Calculated properties

## Li₄Pt₂₁Cu₁₄ in C2/m, No. 12
DFT-r2SCAN results
crystal density: 15.55 g cm⁻³
decomposition energy ΔE_d (compound minus competing phases): 31 meV atom⁻¹
cohesive energy E_c: 4.88 eV atom⁻¹
density of states at the Fermi level: 0.45 per eV per atom

## CaMgS₂ in R-3m, No. 166
r2SCAN+rVV10 results
remark: no self-trapped carrier was found
energy gain upon hole self-trapping: 0.00 eV

## LaNiSi₂ in Cmcm, No. 63
DFT (LDA) results
bulk modulus: 127 GPa

## LiCuMgSiO₄ in C222₁, No. 20
DFT-HSE06 results
calculated E_gap: 3.1 eV

## Ga₃AlN₄ in P-43m, No. 215
DFT-r2SCAN results
volume: 11 Å^3/atom

## (001)-oriented La₂Ce₄O₁₁ surface in C2/m, No. 12, on: anion
DFT-r2SCAN results
anion-site hydrogen adsorption energy ΔE_ads: -0.51 eV

## K₂S in Pnma, No. 62
r2SCAN+rVV10 results
volume: 30 Å^3/atom
lab value: K2S (Fm-3m): volume = 33.65 Å³/atom (diffraction)

## Sr₁₂Ge₃SiO₈ in P4₂/nmc, No. 137
DFT-r2SCAN results
net magnetization: 0.0 μB per atom

## AgSCN in C2/c, No. 15
DFT-HSE06 results
calculated min. direct gap: 3.74 eV
calculated fundamental gap including spin–orbit effects: 3.45 eV
lab value: AgSCN (C2/c): band gap = 3.4 eV (powder, nanostructure, diffuse reflectance)

## CsNb₄Si₄Sb₄ in Cmmm, No. 65
r2SCAN+rVV10 results
ΔH_f: -0.4 eV atom⁻¹

## GaAl3O6 in Pc
DFT-r2SCAN results
static k value: 13

## Ta₆Ni₃₀Cu₆TlTe₆ in Cmmm, No. 65
r2SCAN+rVV10 results
ΔH_f: -0.2 eV atom⁻¹

## (H3O)UO2(HSeO3)(SeO4) in P21/c
r2SCAN+D4 results
net magnetization: 0.0 μB per atom

## YCuMg₃S₅ in Cmcm, No. 63
DFT-r2SCAN results
volume: 18 Å^3/atom

## Zn₃(OH)₂S₂ in Fdd2, No. 43
r2SCAN+rVV10 results
shear modulus: 25 GPa
Young modulus: 67 GPa

## (001)-oriented Ge₂TaNb₃Te₈ surface in P1, No. 1
r2SCAN+rVV10 results
surface energy: 0.2 J m-2

## (001)-oriented Ti₂Re surface in I4/mmm, No. 139
DFT-r2SCAN results
surface energy: 1.6 J m-2

## cubic antiperovskite Li₃OCl
DFT-r2SCAN results
ΔH_f: -2.0 eV atom⁻¹

## (112)-oriented LiSr₃AlAs₂Se₂ surface in P2/m, No. 10
r2SCAN+rVV10 results
IP: 4.1 eV

## CsAlSb₄Si₂Se₁₂ in P-42c, No. 112
the study of doping limits (r2SCAN+rVV10, against HSE06's band edges) results
E_F − E_V at the p-type doping limit: 0.97 eV
E_C − E_F at the n-type doping limit: 0.40 eV
doping limit (lesser of n-type and p-type): 0.40 eV

## Li₁₇Zr₉N₁₇ in P3m1, No. 156
DFT-HSE06 results
calculated E_gap: 1.5 eV

## Al2SiB2 in P63cm
DFT-HSE06 results
calculated min. direct gap: 1.05 eV

## Mg₁₅BeSn₁₆P₃₂ in P-4, No. 81
r2SCANh results
calculated E_gap: 2.2 eV

## MgNb2O4 in Pnnm
PBEsol with ACBN0's U's results
mean ACBN0 U_p of the most electronegative anion: 8.2 eV